Simulation summary

compound	space group	lab value	functional	result
MnAs2	Pnnm, #58	-	PBEsol	ρ_ph(300 K) along the most conductive axis 100.35 uOhm cm; average phonon-limited current spin polarization -100 %; magnitude of the mean phonon-limited current spin polarization 100 %; maximum spin polarization of the phonon-limited current over all directions 100 %
ScWTcOs	F-43m, #216	-	PBEsol	ρ_ph(300 K) along the most conductive axis 8.45 uOhm cm; electrical resistivity anisotropy ratio (max/min) 1.00; electron-phonon resistivity at 77 K in the Ziman approximation 1.07 uOhm cm; temperature coefficient of resistivity (TCR) due to electron-phonon scattering at room temperature 0.375 % per K; electron mean free time in the Drude model at room temperature 46.8 fs; plasma frequency (PBEsol) 3.52 eV
CaCu2Si2	I4/mmm, #139	-	PBEsol	ρ_ph(300 K) along the most conductive axis 6.67 uOhm cm; electrical resistivity anisotropy ratio (max/min) 1.45; ρ(300 K) for 8 nm × 8 nm wire 16.7 uOhm cm
KIrAs	P4/nmm, #129	-	PBEsol	ρ_ph(300 K) along the most conductive axis 40.22 uOhm cm; electrical resistivity anisotropy ratio (max/min) 6.41; electron-phonon resistivity at 77 K in the Ziman approximation 10.55 uOhm cm; temperature coefficient of resistivity (TCR) due to electron-phonon scattering at room temperature 0.35 % per K; electron mean free time in the Drude model at room temperature 10.7 fs; plasma frequency (PBEsol) 2.87 eV
K2Cd2SnP	P4mm	-	PBEsol	ρ_ph(300 K) along the most conductive axis 22.49 uOhm cm; electrical resistivity anisotropy ratio (max/min) 32.10; electron-phonon resistivity at 77 K in the Ziman approximation 7.38 uOhm cm; temperature coefficient of resistivity (TCR) due to electron-phonon scattering at room temperature 0.34 % per K; electron mean free time in the Drude model at room temperature 12.7 fs; plasma frequency (PBEsol) 3.41 eV
NaCa2Cu3Sb3	P-6m2	-	PBEsol	ρ_ph(300 K) along the most conductive axis 14.78 uOhm cm; electrical resistivity anisotropy ratio (max/min) 16.03; electron-phonon resistivity at 77 K in the Ziman approximation 4.10 uOhm cm; temperature coefficient of resistivity (TCR) due to electron-phonon scattering at room temperature 0.351 % per K; electron mean free time in the Drude model at room temperature 21.0 fs; plasma frequency (PBEsol) 3.29 eV
CsCl-type LiAg	Pm-3m, #221	-	PBEsol	ρ_ph(300 K) along the most conductive axis 7.23 uOhm cm; electrical resistivity anisotropy ratio (max/min) 1.00; electron-phonon resistivity at 77 K in the Ziman approximation 1.39 uOhm cm; temperature coefficient of resistivity (TCR) due to electron-phonon scattering at room temperature 0.36 % per K; electron mean free time in the Drude model at room temperature 11.4 fs; plasma frequency (PBEsol) 7.69 eV
Li2CdAl	F-43m, #216	-	PBEsol	ρ_ph(300 K) along the most conductive axis 6.61 uOhm cm; electrical resistivity anisotropy ratio (max/min) 1.00; electron-phonon resistivity at 77 K in the Ziman approximation 0.80 uOhm cm; temperature coefficient of resistivity (TCR) due to electron-phonon scattering at room temperature 0.39 % per K; electron mean free time in the Drude model at room temperature 15.9 fs; plasma frequency (PBEsol) 6.82 eV
Ca2N	R-3m, #166	plasma energy 2.78 eV (Drude-Lorentz fit to reflectivity)	PBEsol	ρ_ph(300 K) along the most conductive axis 7.61 uOhm cm; electrical resistivity anisotropy ratio (max/min) 15.94; electron-phonon resistivity at 77 K in the Ziman approximation 1.01 uOhm cm; temperature coefficient of resistivity (TCR) due to electron-phonon scattering at room temperature 0.41 % per K; electron mean free time in the Drude model at room temperature 61.2 fs; plasma frequency (PBEsol) 2.69 eV
Os2AgAu2Al3	P4/mmm, #123	-	PBEsol	ρ_ph(300 K) along the most conductive axis 9.74 uOhm cm; electrical resistivity anisotropy ratio (max/min) 2.29; electron-phonon resistivity at 77 K in the Ziman approximation 2.09 uOhm cm; temperature coefficient of resistivity (TCR) due to electron-phonon scattering at room temperature 0.36 % per K; electron mean free time in the Drude model at room temperature 12.8 fs; plasma frequency (PBEsol) 5.66 eV
ZrTi2O	Cmmm	-	PBEsol	ρ_ph(300 K) along the most conductive axis 23.96 uOhm cm; electrical resistivity anisotropy ratio (max/min) 1.45; electron-phonon resistivity at 77 K in the Ziman approximation 2.65 uOhm cm; temperature coefficient of resistivity (TCR) due to electron-phonon scattering at room temperature 0.40 % per K; electron mean free time in the Drude model at room temperature 12.8 fs; plasma frequency (PBEsol) 3.69 eV
tetragonal Zr2Cu	-	-	r²SCAN	ρ_ph(300 K) along the most conductive axis 31.67 uOhm cm; electrical resistivity anisotropy ratio (max/min) 1.31; Ziman resistivity ρ_e-ph at T = 77 K (r²SCAN) 6.83 uOhm cm; temperature coefficient of resistivity (TCR) due to electron-phonon scattering at room temperature, calculated with r2SCAN 0.35 % per K; r2SCAN Drude scattering time τ at room temperature 9.7 fs; r2SCAN plasma frequency 3.83 eV